DFT results

HSE06@PBE gives WMoS₂Se₂ [P3m1, No. 156] (+2% biaxial strain in the (0001) plane) a theoretical lowest direct bandgap of 1.879 eV. In experiments on WMoS2Se2 (alloy, P63/mmc), the optical gap is 1.74 eV (nanostructure, UV-Vis absorbance).
DFT-HSE06 predicts that AlInGa₄P₄As₂ [Cm, No. 8] (+2% biaxial strain in the (100) plane) has a theoretical lowest direct bandgap of 1.783 eV.
DFT-PBEsol predicts that Mg₂Cd₃Zn₃O₈ [P3m1, No. 156] (+1.2% biaxial strain in the (11-20) plane) has a theoretical lowest direct bandgap of 0.247 eV.
BLYP predicts that AlGe2TaO6 [Fm-3m] (at 2 GPa) has a theoretical lowest direct bandgap of 2.148 eV.